DFT results

| compound | space group | system | measured | theory | result |
|---|---|---|---|---|---|
| hexagonal BaZnHBO3 | No. 174 | - | - | HSE06 | volume 13.3 Å³/atom |
| rhombohedral AlZn | No. 166 | - | - | r2SCAN | width of the hyperbolic range of photon energy 0.00 eV; chroma C* 1; lightness L* 94; redness a* 0.00; yellowness b* -1; least plasma energy over polarisations 10.11 eV |
| cubic Nb7Zr | No. 229 | - | - | r2SCAN | logarithmic mean energy of the phonons that couple in r2SCAN 10.8 meV; London penetration depth without defects in r2SCAN 41 nm; coherence length without defects in r2SCAN 11 nm; spread of the superconducting gap over the Fermi surface in r2SCAN 15 %; product of λ and the phonons' mean square energy in r2SCAN 361 meV² |
| α-AlLiO2 | - | temperature: 300, grain: 20 | AlLiO2 (P41212): thermal conductivity 13.5 W/(m K) (300 K, experimental value quoted from Ortiz et al.) | r²SCAN+rVV10 | lattice thermal conductivity in its best direction at 300 K by the Boltzmann equation in r2SCAN 33.09 W/(m K); mean lattice thermal conductivity with one isotope of each element at 300 K by the Boltzmann equation in r2SCAN 27.05 W/(m K); share of the heat-carrying phonons' scattering that is by four-phonon collisions at 300 K by the Boltzmann equation in r2SCAN 14.2 %; free path beyond which half of the heat is carried at 300 K by the Boltzmann equation in r2SCAN 17.4 nm; lattice thermal conductivity along a at 300 K by the Boltzmann equation in r2SCAN 33.09 W/(m K); lattice thermal conductivity along b at 300 K by the Boltzmann equation in r2SCAN 33.09 W/(m K) |
| monoclinic MnSb2S4 | C2/m | - | - | HSE06 | theoretical least direct gap 2.07 eV |
| MgZn7Se8 | F-43m | - | - | full matrix elements in PBEsol, on HSE06's bands | electron mobility from full matrix elements 630 cm²/(V s) |
| hexagonal Ba3Ti3O12B2 | No. 189 | start: r²SCAN, carriers: holes | - | G0W0@r²SCAN, with spin-orbit coupling where it matters, averaged at 300 K, over all directions | mean hole mass by G0W0 5.79 mₑ |
| tetragonal LaSr3Si8 | No. 115 | spin-orbit: if heavy | - | linear response in r²SCAN | electron-phonon coupling λ 0.41 |
| monoclinic Ga3La2KGe5As4O2 | No. 10 | - | - | r2SCAN | lattice thermal conductivity in its best direction at 300 K by the Boltzmann equation in r2SCAN 8.85 W/(m K) |
| tetragonal Ni2SrAs4 | No. 139 | - | - | r2SCAN | net moment 0.00 μB/atom |
| orthorhombic Co2MgO4 | No. 62 | - | - | Boltzmann equation in r²SCAN | share of the lattice thermal conductivity that is tunnelling between modes at 300 K by the Boltzmann equation in r2SCAN 4.56 %; ratio of the best direction's lattice thermal conductivity to the worst's at 300 K by the Boltzmann equation in r2SCAN 3.85; lattice thermal conductivity in its worst direction at 300 K by the Boltzmann equation in r2SCAN 6.80 W/(m K); mean width of the phonons, as a share of their frequency, at 300 K by the Boltzmann equation in r2SCAN 1.17 %; mean lattice thermal conductivity at 300 K by the Boltzmann equation in r2SCAN 14.21 W/(m K) |
| Fe2CoNi | Pmmm | - | - | r2SCAN | shear modulus 44 GPa; Young's modulus 124 GPa |